Computed values

cubic perovskite BaZrO3, -0.8% strain applied along the [111] axis | HSEsol | computed lowest direct bandgap 4.854 eV [measured: unstrained BaZrO3 (cubic perovskite, Pm-3m): smallest direct gap = 4.86 eV (UV-visible transmittance)]
MoTe2, sheet | PW91 | IP 4.91 eV